1. monoclinic K3BiO4 (space group P2/c, No. 13): PBE mean atomic volume 18.1 Å3/atom [expt.: K3BiO4 (P-1): volume 18.71 Å³/atom (diffraction)]
2. orthorhombic Cs2HgCl4 (space group Ama2, No. 40): r2SCAN+rVV10 energy relative to competing phases 40 meV/atom
3. tetragonal Ba3VO5 (space group P4/mmm, No. 123): r2SCAN+U magnetization M 0.00 μB per atom
4. enargite-type Cu3PS4: PBE crystal density 4.12 g/cm^3, energy relative to competing phases -61 meV/atom, E_coh 3.56 eV/atom
5. Na2ZnSnS4 (space group I-4): r2SCAN+rVV10 crystal density 3.11 g/cm^3, energy relative to competing phases 48 meV/atom, E_coh 3.45 eV/atom
6. monoclinic Ca2ThTe4 (space group C2/m, No. 12): r2SCAN+rVV10 magnetization M 0.00 μB per atom
7. monoclinic KSi2O4Cl (space group C2/m, No. 12): r2SCAN+rVV10 crystal density 2.02 g/cm^3, energy relative to competing phases 63 meV/atom, E_coh 5.71 eV/atom
8. monoclinic Gd4AsP2 (space group C2/c, No. 15): r2SCAN maximum local moment m_max 7.07 μB, magnetization 0.00 T, magnitude of the spin polarisation P at the Fermi energy 3 %, magnetic energy difference ΔE = E_other − E_FM (lowest-energy other order) -21 meV per magnetic atom
9. orthorhombic K2NaScSb2 (space group Ibam, No. 72): HSE06 theoretical E_gap 1.50 eV
10. C2H4O3Se (space group P-1): r2SCAN+D4 crystal density 2.40 g/cm^3, energy relative to competing phases 409 meV/atom
11. triclinic LuCuMo2O8 (space group P-1, No. 2): r2SCAN mean atomic volume 12.4 Å3/atom
12. tetragonal CsAgBr3 (space group I4/mmm, No. 139): HSEsol mean atomic volume 32.1 Å3/atom
13. tetragonal BaMnRuP2 (space group P4/mmm, No. 123): r2SCAN crystal density 5.72 g/cm^3, energy relative to competing phases 2 meV/atom, E_coh 4.73 eV/atom, electronic density of states at the Fermi level N(E_F) 0.20 per eV per atom
14. monoclinic CoF3 (space group C2/c, No. 15), transition: Néel: r2SCAN+U fit to orders molecular-field Néel point (fit to ordered spin states) 525 K, Curie–Weiss temperature Θ_CW from exchange parameters fitted to magnetic orderings -563 K, spin-wave bandwidth (total-energy mapping method) 69 meV, spin-wave speed c from a spin model fitted to the energies of magnetic orderings 22.7 km s⁻¹
15. Co2ZrIn (space group Fm-3m): r2SCAN E_f -0.30 eV/atom
16. marcasite LiO2: r2SCAN+rVV10 crystal density 2.46 g/cm^3, energy relative to competing phases 30 meV/atom, E_coh 3.48 eV/atom
17. trigonal Hg3Ni2Te2F6 (space group P-3m1, No. 164): r2SCAN E_f -1.52 eV/atom
18. rocksalt ZrSe (space group Fm-3m, No. 225): r2SCAN E_f -1.17 eV/atom
19. triclinic BeGa3AsTe4 (space group P1, No. 1): HSE06 theoretical E_gap 1.86 eV
20. MgZr (space group Pm-3m): r2SCAN shear modulus 34 GPa, Young's modulus E 88 GPa
21. hexagonal Ni2SbTe2 (space group P63/mmc, No. 194): PBE E_f -0.26 eV/atom
22. monoclinic AgMn3F10 (space group C2/m, No. 12): PBE crystal density 3.82 g/cm^3, energy relative to competing phases 6 meV/atom, E_coh 4.08 eV/atom
23. orthorhombic ReNiIr (space group Ama2, No. 40): r2SCAN E_f -0.16 eV/atom
24. WCuB (space group Cmcm): PBE mean atomic volume 11.1 Å3/atom